1. quaternary Heusler CoMnNiSn, +1% (001) biaxial strain: PBEsol mean atomic volume 13 Å^3/atom
2. AlInO6W (P-31c, No. 163), +1% (0001) biaxial strain: r²SCAN mean atomic volume 11 Å^3/atom
3. KCdI2Br (P4/mmm): vdW-DF-cx mean atomic volume 38 Å^3/atom
4. CuRhTi4 (Cmmm, No. 65): HSE03+SOC mean atomic volume 15 Å^3/atom
5. sodium diselenide (R3m, No. 160): BLYP mean atomic volume 28 Å^3/atom
6. MnP-type NiSi (Pnma): r2SCAN+rVV10 mean atomic volume 12 Å^3/atom; vs experiment: volume 12.09 Å³/atom (diffraction)
7. GaMoW (I4mm, No. 107): PBEsol mean atomic volume 15 Å^3/atom
8. boron monoselenide (R-3m, No. 166): r2SCAN+D4 mean atomic volume 16 Å^3/atom
9. InN2Sc (I41/amd, No. 141), under 5 GPa pressure: PBEsol mean atomic volume 12 Å^3/atom
10. Au5Ta (C2/m, No. 12), under 9 GPa pressure: EAM (force field) (remark: doubtful: it relaxed to a cell whose proportions differ from the given one's by over 8%) mean atomic volume 17 Å^3/atom
11. AsIn5P4 (R3m, No. 160): PBEsol mean atomic volume 26 Å^3/atom
12. Cs2MgSe6Y2Zn (Amm2, No. 38): PBEsol mean atomic volume 30 Å^3/atom
13. CaGeRh2Tl (I4mm, No. 107), under 5 GPa pressure: r2SCAN+rVV10+SOC mean atomic volume 19 Å^3/atom
14. Ag2Au4La (I4/mmm, No. 139): HSE12s mean atomic volume 21 Å^3/atom
15. Ta3In (P4/mmm), +2.4% uniaxial strain along [001]: LDA mean atomic volume 18 Å^3/atom
16. NiAs-type CuSn, -2.4% (10-10) biaxial strain: HSE03 mean atomic volume 19 Å^3/atom; vs experiment: unstrained CuSn (P63/mmc): volume 19.33 Å³/atom (diffraction)